{"formula": "SnSi3C2Ge2", "sg": "Pmm2", "case": "+3% biaxial strain in the (001) plane, other dimensions held", "xc": "GFN1-xTB (tight binding)", "calculated E_gap [eV]": 0.00}
{"formula": "rhombohedral LiNbO6RbTa", "sg": "R3m, #160", "xc": "DFT (PBE)", "directional harmonic mean hole mass ⟨1/mh*⟩⁻¹ [m_0]": 1.564}
{"formula": "trigonal Al3BGa2N6", "sg": "P3m1, #156", "xc": "DFT (PBE)", "calculated E_gap [eV]": 2.82}
{"formula": "hexagonal MoS4Ta", "sg": "P-6m2, #187", "xc": "rev-vdW-DF2", "average volume per atom [A^3/atom]": 18.6}
{"formula": "rhombohedral bismuth nickel oxide (BiNiO3)", "sg": "R3c, #161", "case": "-0.8% isotropic strain within the (0001) plane", "xc": "DFT (PBEsol)", "length of lattice vector a [Å]": 5.380, "cell length c [Å]": 13.19, "mass density [g/cm^3]": 9.511, "mean NN distance [Å]": 2.013, "minimum first-shell distance around Bi [Å]": 2.365, "largest Bi–ligand distance in the first coordination shell [Å]": 2.385}
{"formula": "trigonal Hf2Se4SnTe2", "sg": "P3m1, #156", "xc": "r2SCAN+D3(BJ)", "formation energy from the elements [eV per atom]": -0.99}
{"formula": "orthorhombic O5SnW", "sg": "Pmc21, #26", "xc": "r2SCAN meta-GGA", "me* [m_0]": 1.49}
{"formula": "CuBiO2", "sg": "R-3m", "xc": "MACE-MPA-0 (machine-learned potential)", "average volume per atom [A^3/atom]": 13.7}
{"formula": "tantalum disulphide (TaS2)", "case": "two-dimensional structure, cell parameters taken from TaSe2", "xc": "DFT (PBEsol)", "work function [eV]": 5.11}
{"formula": "Al2Cu", "sg": "P4/mmm", "lab value": "Al2Cu (I4/mcm): volume = 14.96 Å³/atom (diffraction)", "xc": "DFT-LDA", "average volume per atom [A^3/atom]": 15.4}
{"formula": "tetragonal CuMnO2", "sg": "P4/mmm, #123", "case": "pressure: 6 GPa", "xc": "DFT (PBE)", "volume change [%]": -5.784}
{"formula": "orthorhombic Cl4N4Ti3Zr", "sg": "Cmm2, #35", "xc": "PBE+D3(BJ)", "average volume per atom [A^3/atom]": 17.3}
{"formula": "tetragonal Mg4SSeTe2", "sg": "P-42m, #111", "case": "-1% isotropic strain within the (001) plane", "xc": "SCAN", "average volume per atom [A^3/atom]": 28.4}
{"formula": "CoAg", "sg": "P-6m2", "case": "-2% uniaxial strain along [11-20]", "xc": "PW91", "electronic density of states near the Fermi level (within about 0.2 eV) [states/eV per atom]": 0.977, "avg. Fermi velocity vF [10⁵ m/s]": 3.441, "electron spin polarization in an energy window around EF [%]": -69.55, "largest local magnetic moment (spin contribution) [μ_B]": 1.830}
{"formula": "HfZr3O8", "sg": "P-4m2", "case": "-4.5% biaxial strain in the (001) plane", "xc": "HSE06@PBE", "calculated E_gap [eV]": 6.35}
{"formula": "monoclinic GeSi", "sg": "Cm, #8", "xc": "DFT (PBEsol)", "length of lattice vector a [Å]": 13.00, "unit-cell parameter b [Å]": 3.922, "cell length c [Å]": 9.597, "mass density [g/cm^3]": 3.929, "mean NN distance [Å]": 2.379, "β angle of the conventional unit cell [deg]": 119.5}
{"formula": "hexagonal AlC4SiV6", "sg": "P-6m2, #187", "xc": "AM05", "remark": "doubtful: it includes the strain energy of another functional's geometry", "formation energy from the elements [eV per atom]": -0.58}
{"formula": "tetragonal MnNi3Pt2", "sg": "P4/mmm, #123", "xc": "PET-OMat-S (machine-learned potential)", "wavenumber of the lowest-lying optical phonon at the Brillouin zone centre (negative if imaginary) [cm^-1]": 67.60}
{"formula": "Se3TeV2", "case": "two-dimensional structure, +1.2% equibiaxial in-plane strain", "xc": "DFT (PBE)", "mean NN distance [Å]": 2.547, "height difference Δz between the highest and lowest atoms [Å]": 3.421, "minimum first-shell distance around Te [Å]": 2.731, "largest Te–ligand distance in the first coordination shell [Å]": 2.731}
{"formula": "tetragonal Cu2HgNi", "sg": "P4/mmm, #123", "xc": "PET-OMat-S (machine-learned potential)", "remark": "without LO-TO splitting", "highest optical phonon frequency at Γ [cm^-1]": 211}
{"formula": "trigonal S3SeSn2", "sg": "P3m1, #156", "case": "-0.5% isotropic strain within the (0001) plane", "xc": "optB88-vdW", "average volume per atom [A^3/atom]": 24.5}
{"formula": "monoclinic Ge3Pt4Si", "sg": "Pm, #6", "xc": "r2SCAN meta-GGA", "average volume per atom [A^3/atom]": 16.1}
{"formula": "rhombohedral Na2O6SnW", "sg": "R-3, #148", "xc": "PET-OMAD-S (machine-learned potential)", "wavenumber of the lowest-lying optical phonon at the Brillouin zone centre (negative if imaginary) [cm^-1]": 60.02}
{"formula": "sellaite (magnesium difluoride)", "case": "cell parameters taken from CoF2", "lab value": "unstrained MgF2 (P42/mnm): band gap = 12.0 eV", "xc": "HSE06 hybrid DFT", "calculated direct band gap [eV]": 9.078}